First-principles data

When LaB9 (P-3m1, no. 164) is calculated with HSE, the computed VBM–CBM gap is 0.00 eV.

We ran GW (G0W0 from r2SCAN) on Sn2In3Cu3Pt2Hf5 (C2, no. 5) (start: r²SCAN) and found that its computed VBM–CBM gap is 0.28 eV.

When NbTi4ZrRbSi10As2 (Pmmn, no. 59) is calculated with r²SCAN, the cell volume per atom is 17.0 Å3/atom.

When Nb3CsO6(0001) (P-62m, no. 189) is calculated with r2SCAN+rVV10, the ionization potential is 2.08 eV.

When As2Te2Se (R-3m) is calculated with r2SCAN+D4, the formation energy from the elements is -0.04 eV atom⁻¹.

We ran HSE on Ba4CeMn3P8O32 (C2/m, no. 12) (remark: the magnetic order is undecided) and found that its magnetic moment is 0.06 μB/atom.

When Sn5Cu4Ni2 (C2/c, no. 15) is calculated with r²SCAN, the formation energy from the elements is -0.07 eV atom⁻¹.

When NbTe2 (R-3c, no. 167) is calculated with rev-vdW-DF2, the cell volume per atom is 28.1 Å3/atom. Experimentally, NbTe2 (C2/m) has a volume of 26.20 Å³/atom (diffraction).